Task: estimate the optB88-vdW result for AgAl₅S₈ (silver aluminum sulfide) in F4̄3m (at 3 GPa).
Answer: calculated E_gap 1.43 eV

Task: estimate the PBE0@PBE result for alpha-H₂Mg in P4₂/mnm.
Answer: calculated E_gap 5.59 eV

Q: What does PBE give for Ba₃SrZr₂O₈ (barium strontium zirconium oxide) in Amm2 (uniaxial strain ε = +1.5% along [001])?
A: The calculated E_gap is 3.13 eV.

Task: estimate the LDA result for YIn₂N₃ (yttrium indium nitride) in C2/c.
Answer: calculated E_gap 0.89 eV

Q: What does HSE06 give for Ga₂NP in P4̄m2?
A: The calculated E_gap is 0.31 eV.

In the lab, unstrained La2O3 (P-3m1) shows a band gap of 6.0 eV (approximate).
Q: What does PBEsol give for hexagonal La₂O₃ (biaxially strained by +3% in the (0001) plane)?
A: The calculated E_gap is 3.48 eV.

Q: What does HSE06@PBE give for a 2D sheet of HgBr₂ (mercury bromide)?
A: The calculated E_gap is 3.28 eV.

Task: estimate the GW (G0W0 from PBE) result for ordered Cd₀.₅Zn₀.₅S in P4̄m2 (in the CdZnSe₂ lattice).
Answer: calculated E_gap 1.86 eV

Task: estimate the r2SCAN result for HfTi2MoN4 in P4/mmm.
Answer: calculated E_gap 0.00 eV

In the lab, unstrained O2Si (phase not stated) shows a band gap of 9.0 eV (indirect).
Task: estimate the PBEsol result for O₂Si in Fddd (uniaxial strain ε = +3.6% along [001]).
Answer: calculated E_gap 5.50 eV

Task: estimate the PBE result for a sheet of MoS2.
Answer: calculated E_gap 1.66 eV

Task: estimate the HSEsol result for CrHf₄NbN₆ (chromium hafnium niobium nitride) in P3̄m1 (uniaxial strain ε = -1.2% along [0001]).
Answer: calculated E_gap 0.00 eV

Task: estimate the LDA result for a 2D sheet of HfSSe (+1% in-plane biaxial strain).
Answer: calculated E_gap 0.80 eV

Measurements on unstrained Lu2O7Si2 (C2/m) find an optical gap of 7.15 eV (10 K, exciton peak in synchrotron VUV luminescence excitation).
Q: What does HSE06@PBE give for C-type Lu₂O₇Si₂ (biaxially strained by +3% in the (001) plane)?
A: The calculated E_gap is 6.18 eV.

Q: What does LDA give for Zn2GaAl3O8 in Cm (+2% uniaxial strain along [010])?
A: The calculated E_gap is 2.22 eV.

Task: estimate the SCAN result for Al₃As₂GaSb₂ in Cmm2 (biaxially strained by +1.2% in the (001) plane).
Answer: calculated E_gap 0.63 eV